According to PBE, a sheet of ZrS2 has a calculated electronic band gap of 1.19 eV. At the PBE level, Hf3Ti4N7 (R-3m) shows a unit-cell edge length a of 3.102 angstrom, a lattice parameter c of 53.00 angstrom, a ρ_calc of 9.305 g/cm^3, an avg. NN distance r_NN of 2.184 angstrom, a shortest Hf–X distance (X in the first shell) of 2.220 angstrom and a longest Hf bond length in the first coordination shell of 2.246 angstrom. At the PBE level, CoNiCu2 (P3m1) shows a net spin moment of 0.54 μB/atom. According to PBE, Hf3TiN4 (Cmmm) has a V/N of 11.1 A^3/atom. According to PBEsol, Li2MnFeO4 (P2) has a V/N of 8.7 A^3/atom. According to MACE-MPA-0 (machine-learned potential), ScInAl2O6 (P-3m1) has a bulk modulus B of 187 GPa. At the rev-vdW-DF2 level, CoCu (C2/m) shows a density of states within about 0.2 eV of the Fermi energy of 0.855 states/eV per atom, a mean carrier speed at the Fermi energy of 2.962 10⁵ m/s, a spin polarization near the Fermi level of -61.15 % and a maximum local spin moment of 1.506 Bohr magnetons. At the PET-OMAD-S (machine-learned potential) level, HfGe2 (Cmcm) (+1% biaxial strain in the (001) plane) shows a V/N of 17.6 A^3/atom. In experiments on unstrained HfGe2 (Cmcm), the volume is 18.03 Å³/atom (diffraction). According to revPBE, L21 VFe2Sn (remark: not the ground state) has a calculated electronic band gap of 0.00 eV. At the GFN1-xTB (tight binding) level, willemite-II silicon nitride (+1.2% uniaxial strain along [111]) (remark: doubtful) shows a hole conductivity effective mass (directional harmonic mean) of 2.411 m_0. According to HSE06@PBE, MgZn2O3 (P3m1) has a calculated E_g (direct) of 2.965 eV. Experimentally, MgZn2O3 (alloy, P63mc) has a band gap of 3.99 eV (film, optical transmission). According to PET-OMAD-S (machine-learned potential), 2H-SiC (P63mc) has a frequency of the lowest Γ-point optical mode (negative values denote imaginary frequencies) of 257.0 cm^-1.